Simulation summary

Crystal  Symmetry  System  experimental value  Method  Volume [Å^3/atom]
SrAg3Al2  P6/mmm  -  -  r2SCAN  21
ErIrSi₃  I4mm, no. 107  +1.6% uniaxial strain along [001]  -  PBEsol  17
Ca4Au4AlCd  Pmmm  -  -  PBEsol  23
Ta₁₆Cu₂Au₂AlGa₃  I422, no. 97  at 1.5 GPa  -  PBEsol  17
SrIn₂SnO₆  R3̄, no. 148  +1% biaxial strain in the (0001) plane  -  PBEsol  16
ZrWMn₄  F4̄3m, no. 216  -  -  r²SCAN-L  13
Cs₅AuO₂Te  P4/mmm, no. 123  -  -  PBEsol  38
Sn₄SSe₆Te  P3m1, no. 156  +3% uniaxial strain along [11-20]  -  r²SCAN+D3(BJ)  27
H4MnBi3NS6  R3  -  -  r2SCAN  20
C₂H₁₂Ga₂N₂  P2₁/c, no. 14  at 0.5 GPa  -  r²SCAN+D4  9
AsS  Fm-3m  at 4.5 GPa  AsS (P21/c) at ambient pressure: volume = 24.89 Å³/atom (293 K, diffraction)  rev-vdW-DF2  18
Pb5SnSe6  P-3m1  -  -  SG4  28
CaAgTeF  P4/nmm, no. 129  -  -  PBEsol  20
TaVCo₂  P2₁/m, no. 11  at 4 GPa  -  r2SCAN  13
PdPt2Sb2  R-3m  -2% uniaxial strain along [11-20]  -  PBEsol  19
TaAs  I4₁md, no. 109  -2% uniaxial strain along [100]  -  r²SCAN+D3(BJ)-ATM  17